Within PET-OMat-S (machine-learned potential), MoNb4Zr4 in I4/mmm is found to have an atomic volume of 20.0 A^3/atom.
Zn5Er in P6/mmm was studied in PBEsol, where its atomic volume equals 16.4 A^3/atom. In the lab, Zn5Er (P6/mmm) shows a volume of 17.54 Å³/atom (diffraction).